First-principles data

We ran rVV10 on Sn₂SiC (R3m) (at a pressure of 2 GPa) and found that its volume is 20.6 Å³ per atom.
When a sheet of SnPtS4 (+3% uniaxial strain along a shortest lattice vector, other dimensions held) is calculated with PBEsol, the hole mass (harmonic mean over directions) is 0.498 m_e, the energy relative to the unstrained cell is 8.531 meV/atom and the uniaxial stress, positive in tension is 2.495 N/m.
We ran PET-OMAD-S (machine-learned potential) on molybdenum phosphide (MoP) (P4/nmm) and found that its formation energy is -0.62 eV per atom.
We ran HSE06@PBE on calcium nitride hydride (Ca₂NH) (P-3m1) (at the lattice parameters of Ca₂NF) and found that its calculated smallest direct gap is 2.924 eV.
When CuBiSCl₂ (Cmcm) (-2% [100] uniaxial strain) is calculated with PBE+D3(BJ) (remark: doubtful), the hole mass (harmonic mean over directions) is 1.129 m_e.
When BiVTe4 (P2/m) (-3.6% biaxial strain in the (001) plane) is calculated with PBEsol, the magnetic moment is 0.14 μB per atom.
We ran PBE+U on Pb2NiZn7O10 (P3m1) and found that its formation energy is -1.51 eV per atom.
When AgInCl₄ (C2/m) is calculated with PET-OMAD-S+D3(BJ) (machine-learned potential), the volume is 23.3 Å³ per atom.
We ran PBEsol on La₄FeCo₃Si₄ (I-42m) and found that its volume is 19.1 Å³ per atom.
When fcc Ir (Fm-3m) is calculated with PBEsol, the volume is 14.1 Å³ per atom. When it is measured, the volume is 14.15 Å³/atom (diffraction).
We ran PBEsol on KLaCd₂O₄ (P4/mmm) and found that its volume is 16.0 Å³ per atom.
When GaN (P63/mmc) is calculated with r2SCAN+rVV10, the volume is 15.2 Å³ per atom. In experiments on GaN (P63mc), the volume is 11.52 Å³/atom (diffraction).
When CsMgCl3 (R-3m) is calculated with PW91, the electron effective mass is 0.42 electron masses.
When calcite-type scandium borate is calculated with PET-OMat-S (machine-learned potential), the volume is 10.3 Å³ per atom. In experiments on ScBO3 (R-3c), the volume is 9.93 Å³/atom (diffraction).
We ran PBEsol on ordered SrTe₀.₇₅Se₀.₂₅ (Pm-3m) and found that its formation energy is -1.79 eV per atom.
When NbZrO₄ (P-4m2) (biaxially strained by -2.4% in the (001) plane) is calculated with PBE, the volume is 10.9 Å³ per atom.
When Mg₂TiMnO₆ (P4/mmm) is calculated with LDA (remark: not the ground state), the formation energy is -2.47 eV per atom.
We ran MACE-MPA-0+D3(BJ) (machine-learned potential) on Ga₅ScN₆ (R3) (remark: without LO-TO splitting) and found that its highest zone-center phonon is 659 cm⁻¹.
We ran LDA on Y₆ScGaN₈ (C2/m) and found that its volume is 13.1 Å³ per atom.
We ran MACE-MPA-0 (machine-learned potential) on palladosilicide (palladium silicide) (biaxially strained by -2% in the (0001) plane) and found that its volume is 14.3 Å³ per atom. Experiment gives unstrained Pd2Si (P-62m) a volume of 13.94 Å³/atom (diffraction).
We ran rev-vdW-DF2 on S (P3221) and found that its calculated smallest direct gap is 1.920 eV.
We ran PBEsol on CdSn₃S₄ (P4mm) (at a pressure of 6 GPa) and found that its density of states within about 0.2 eV of the Fermi level is 0.262 states/eV per atom.
When SnGe₃Si₂N₈ (Pm) (biaxially strained by +1.2% in the (001) plane) is calculated with r2SCAN, the volume is 12.5 Å³ per atom.
When In₃GaSe₂S₂ (P3m1) (at a pressure of 6 GPa) is calculated with PBE+D3(BJ), the lowest optical phonon at the zone centre (negative if imaginary) is 33.36 cm⁻¹.